Computed values

We ran GGA-PBEsol on a (111) slab of Co in Fm-3m, no. 225 (18.0 Å thick layer) and found that its calculated energy gap is 0.00 eV. When bulk Co (A1, Fm-3m) is measured, the band gap is 0 eV (metallic, no gap).
We ran r²SCAN on the (110) surface of Heusler ScPd2In in Fm-3m (4.6 Å film) and found that its surface energy is 1.20 J m⁻².
When wurtzite MgS in P63mc is calculated with HSE, the cell volume per atom is 22.6 Å3/atom. In experiments on MgS (Fm-3m), the volume is 17.61 Å³/atom (diffraction).
When NbZrHf2N4 in P-6m2, no. 187 is calculated with GGA-PBEsol, the near-Fermi-level density of states (DOS, window half-width ≈ 0.4 eV) is 0.338 states/eV per atom.
When a two-dimensional structure of Bi2STeI2 in Pm, no. 6 (thickness 1 layer) is calculated with PET-OMat-S+D3(BJ) (machine-learned potential), the cleavage energy E_cl is 0.24 J m⁻².
We ran HISS on W2Mo2TiHfO18 in I4mm, no. 107 (remark: doubtful: it includes the strain energy of another functional's geometry) and found that its excess enthalpy over a mechanical mixture of P4mm TiMoWO9 and P4mm HfMoWO9 is -55.40 meV per atom.
When a (11-20) slab of Al6Ag in R-3m, no. 166 (4.3 Å thick layer) is calculated with r2SCAN+D3(BJ)-ATM, the near-Fermi-level density of states (DOS, window half-width ≈ 0.2 eV) is 0.420 states/eV per atom.
When a (11-20) slab of VTaHfC2 in R3m, no. 160 (6.2 Å thick layer) is calculated with HSE03, the near-Fermi-level density of states (DOS, window half-width ≈ 0.2 eV) is 0.388 states/eV per atom.
We ran HSE on a (101) slab of Ni5Cr in P4/mmm, no. 123 (9.5 Å thick layer) (remark: doubtful) and found that its net magnetization is 1.01 μ_B/atom.
When Bi3Ga2AlCd3Te3 in Cm, no. 8 is calculated with AM05 (remark: doubtful: it includes the strain energy of another functional's geometry), the ΔE_f is -0.16 eV atom⁻¹.
When Cu6Cd3MgSi2 in P3m1, no. 156 is calculated with TM (remark: doubtful: it includes the strain energy of another functional's geometry), the ΔE_f is -0.12 eV atom⁻¹.
We ran HSE on a substitutional tantalum impurity at the molybdenum site (Ta_Mo) in beta-MoZnO4 (sublattice concentration 1/4) and found that its calculated maximum bandgap in the neighbourhood of the Fermi energy is 3.195 eV, its calculated gap between the highest occupied and lowest unoccupied levels is 0.000 eV, its total magnetization of the cell is 1 μB and its largest local magnetic moment (spin contribution) is 0.178 μB. Measurements on undoped MoZnO4 (wolframite, P2/c) find a band gap of 3.22 eV.